As1 H1 Mg2 (P4/mmm, No. 123) was studied in DFT-PBEsol, where its bulk modulus equals 62 GPa. Au1 Cl1 Cu1 I1 (Pmm2, No. 25) was studied in DFT-PBEsol, where its lattice constant a equals 4.151 Å, its lattice constant b equals 4.166 Å, its lattice constant c equals 5.867 Å, its density equals 6.922 g/cm³ and its mean distance to the nearest neighbour equals 2.464 Å. As2 Ge2 Te5 (P-3m1, No. 164) (-0.8% biaxial strain in the (0001) plane) was studied in rev-vdW-DF2 (remark: doubtful: the gap is so narrow that the bands may be inverted), where its hole mass (harmonic mean over directions) equals 0.116 m_e. Within DFT-PBE, ordered Ta0.5Nb0.5W (F-43m, No. 216) is found to have an elastic constant C44 of 62.38 GPa, a Poisson's ratio (Hill average) of 0.360, a longitudinal speed of sound in a polycrystal of 4.658 km/s, a transverse speed of sound in a polycrystal of 2.178 km/s and an elastic Debye temperature of 284.6 K. An ultrathin sheet of Cd1 S1 Se1 Sn1 (+1.6% biaxial strain in its plane) was studied in DFT-PBEsol, where its ionization potential equals 4.57 eV. Within DFT-r2SCAN, TaCdSe2 (P-6m2) is found to have a volume of 23.4 Å³ per atom. Within DFT-PBE, Cu1 Mg1 O6 Zn4 (P3m1, No. 156) (at 8 GPa) (remark: doubtful) is found to have a density of states within about 0.4 eV of the Fermi level of 0.240 states/eV per atom, a spin polarisation near the Fermi level of -25.88 % and a largest spin moment on one atom of 0.245 μB. Within DFT-PBE, Nd2 Ni1 O4 (I4/mmm, No. 139) (at 3 GPa) (remark: not the ground state) is found to have a volume of 12.5 Å³ per atom. When Nd2 Ni1 O4 (I4/mmm) at ambient pressure is measured, the volume is 12.96 Å³/atom (diffraction).